Calculated properties

ordered In0.5Al1.5O3 [Cm], using the InGa3O6 cell parameters | RPBE | calculated smallest direct gap: 2.930 eV
FeCo2Ni [P4/mmm] | PET-OMat-S (machine-learned potential) | lowest optical phonon at the zone centre (negative if imaginary): 184.3 cm⁻¹
BaPbHf2O6 [P4/mmm], (001) plane strained biaxially by -1% | SevenNet-l3i5 (machine-learned potential) | volume: 14.4 Å³ per atom
LiYPCl [R3m] | r²SCAN+rVV10 (remark: doubtful) | hole mass (harmonic mean over directions): 1.641 m_e
WSe3 [Pm-3m] | r2SCAN | formation energy: 0.22 eV per atom
Sn2GePb7 [Imm2] | PET-OMat-S (machine-learned potential) (remark: without LO-TO splitting) | highest zone-center phonon: 174 cm⁻¹
TiWN2 [P3m1] | LAK (remark: doubtful: it includes the strain energy of another functional's geometry) | formation energy: -0.80 eV per atom
Zr2N2O [P21/m], P-1 before relaxation | WC (remark: doubtful: it includes the strain energy of another functional's geometry) | formation energy: -2.37 eV per atom
GeSi3O8 [C2/m] | HSE06@PBE | calculated smallest direct gap: 5.542 eV
WPdGe2 [P21] | LDA | volume: 15.0 Å³ per atom
ordered Ge1.5Si1.5N4 [C2], uniaxial [100] strain of +0.5% | PBE | energy relative to the unstrained cell: 0.254 meV/atom | uniaxial stress, positive in tension: 1.659 GPa
cubic SrTiO3 [Pm-3m], at 5 GPa | rSCAN (remark: doubtful) | hole mass (harmonic mean over directions): 1.137 m_e
ordered In0.6Ga0.4P0.8As0.2 [R3m], at p = 2 GPa | PBE+D3 | electron effective mass: 0.06 electron masses
NiAgCu2 [P4/mmm] | MACE-MPA-0 (machine-learned potential) | lowest optical phonon at the zone centre (negative if imaginary): 116.3 cm⁻¹
ordered Zr0.5Ti0.5Si2 [F222], (010) plane strained biaxially by +0.8% | PET-OMat-S (machine-learned potential) | energy relative to the unstrained cell: 2.173 meV/atom | mean in-plane stress, positive in tension: 2.708 GPa
BP [F-43m], using the BAs cell parameters | PBE | mean distance to the nearest neighbour: 2.086 Å | mean distance from the P site to its 4 nearest neighbours: 2.086 Å
HAlO2 [Pmn21] | PBEsol | density: 3.562 g/cm³ | mean distance to the nearest neighbour: 1.361 Å | lattice constant a: 2.841 Å | lattice constant b: 4.186 Å | lattice constant c: 4.703 Å | mean distance from the Al site to its 6 nearest neighbours: 1.923 Å; vs lab value: density 3.533 g/cm³ (δ), a = 2.83 Å (single crystal, 295 K, single-crystal X-ray diffraction, on the paper's own axes)
trigonal Te | PBE+D3 | shear modulus (Hill average): 22.21 GPa | Young's modulus (Hill average): 54.34 GPa | elastic constant C11: 50.39 GPa | elastic constant C12: 11.81 GPa | elastic constant C13: 27.48 GPa | elastic constant C33: 77.01 GPa; vs lab value: shear modulus 15.4 GPa, Young's modulus 41 GPa, C11 32.7 GPa (single crystal, 295 K, sound velocity), C12 9.1 GPa (single crystal), C13 25 GPa (trigonal, single crystal), C33 72.2 GPa (trigonal, single crystal)
Mg4ZnO5 [I4/m] | HSE06@PBE | calculated band gap: 5.24 eV
Ti3WSi8 [Amm2] | r2SCAN | volume: 14.4 Å³ per atom
Ca2MnVO6 [P4/mmm] | PBE | lattice constant a: 3.809 Å | lattice constant c: 7.512 Å | density: 4.298 g/cm³ | mean distance to the nearest neighbour: 2.033 Å
ordered In0.5Al0.5Sb0.5As1.5 [Imm2] | r2SCAN | formation energy: -0.11 eV per atom
ordered Na1.5Li1.5As [P3m1] | revPBE (remark: doubtful: it includes the strain energy of another functional's geometry) | formation energy: -0.48 eV per atom
LaTaO4 [P2/c], uniaxial [001] strain of -1% | PET-OMat-S (machine-learned potential) | energy relative to the unstrained cell: 0.820 meV/atom | uniaxial stress, positive in tension: -1.826 GPa